Crystal; Symmetry; System; Theory; Result; experiment
BaScZn2Ge2; P-3m1; -; GGA-PBEsol; "elastic constant C33 75.03 GPa; elastic constant C44 45.03 GPa; Drude plasma energy (mean over directions) 3.571 eV; Drude plasma energy (in the basal plane) 4.091 eV; resistivity times mean free path, ρλ (mean over directions) 19.75 10⁻¹⁶ Ω m²; resistivity times mean free path, ρλ (in the basal plane) 15.63 10⁻¹⁶ Ω m²"; -
monoclinic BaTe3; No. 12; -; r2SCAN meta-GGA; "density 5.697 g/cm³; mean distance to the nearest neighbour 3.147 Å; lattice constant a 11.57 Å; lattice constant b 5.695 Å; lattice constant c 4.691 Å; β of the conventional cell 101.3 °"; -
AuRhSe2; R-3m; -; GGA-PBEsol; lowest optical phonon at the zone centre (negative if imaginary) 64.78 cm⁻¹; -
cubic InPt3C; No. 221; -; WC; formation energy 0.22 eV/atom; -
rhombohedral Na3Rb2CsAs2; No. 166; -; GGA-PBEsol; calculated band gap 0.20 eV; -
trigonal Pb2GeSn; No. 156; -0.8% equibiaxial strain in (0001); PET-OMat-S (machine-learned potential); lowest optical phonon at the zone centre (negative if imaginary) 13.80 cm⁻¹; -
cubic MoSi; No. 221; -; r2SCAN meta-GGA; "density of states within about 0.2 eV of the Fermi level 1.136 states/eV per atom; mean Fermi velocity 4.497 10⁵ m/s"; -
tetragonal Al4ScSb5; No. 82; -; r2SCAN meta-GGA; highest zone-centre vibration of the computed cell 302.6 cm⁻¹; -
Cs3TaS2Se2; Fmm2; +1% biaxial strain in the (001) plane; GGA-PBEsol; "energy relative to the unstrained cell 0.857 meV/atom; mean in-plane stress, positive in tension 0.358 GPa"; -
rhombohedral Sc3Gd3TeO12; No. 146; -; PBEsol+SOC; mean electron effective mass 1.37 m_e; -
trigonal In6P5Sb; No. 156; -; PET-OMat-S (machine-learned potential); bulk modulus 52 GPa; -
Au2CuIn; I4/mmm; -; r2SCAN meta-GGA; formation energy -0.10 eV/atom; -
Mg4ZnS3Se2; R3m; -; HSEsol; volume 23.0 Å³/atom; -
hexagonal TiN; No. 189; -; HISS; volume 10.2 Å³/atom; TiN (Fm-3m): volume 9.49 Å³/atom (diffraction)
monoclinic TiCs2F4Cl2; No. 12; -; DSH; calculated band gap 8.11 eV; -
HfSnS4; P-3m1; +1% biaxial strain in the (0001) plane; vdW-DF-cx; volume 22.3 Å³/atom; -